DFT results

When CaCu2S4Zr (space group Pc, #7) (+3.6% biaxial strain in the (100) plane, other dimensions held) is calculated with PBE, the theoretical smallest direct gap is 0.902 eV.
We ran PBEsol on Al4Co (space group I4/mmm, #139) and found that its density is 3.872 g/cm³, its mean distance to the nearest neighbour is 2.569 Å, its lattice constant a is 2.754 Å, its lattice constant c is 18.86 Å and its mean distance from the Co site to its 12 nearest neighbours is 2.548 Å.
When AuInSb2 (space group P3m1, #156) is calculated with PET-OMat-S (machine-learned potential), the lowest optical phonon at the zone centre (negative if imaginary) is 38.21 cm⁻¹.
When L10 iron platinum (-0.8% biaxial strain in the (001) plane) is calculated with SevenNet-0 (machine-learned potential), the volume is 13.9 Å³/atom. Experiment gives unstrained FePt (P4/mmm) a volume of 13.80 Å³/atom (diffraction).
When Mg3Sc (space group P63/mmc, #194) is calculated with r²SCAN, the density is 1.907 g/cm³, the mean distance to the nearest neighbour is 2.937 Å, the lattice constant a is 5.102 Å, the lattice constant c is 9.104 Å and the mean distance from the Sc site to its 11 nearest neighbours is 3.159 Å.
When B1 lithium chloride (+0.8% biaxial strain in the (110) plane) is calculated with PBE, the energy relative to the unstrained cell is 0.467 meV/atom and the mean in-plane stress, positive in tension is 0.544 GPa.
When BN3ScY (space group Imm2, #44) is calculated with PBEsol0, the theoretical band gap is 2.46 eV.
We ran PET-OMat-S (machine-learned potential) on Co2MnNi4Pd (space group Pmm2, #25) and found that its energy of formation is 0.00 eV/atom.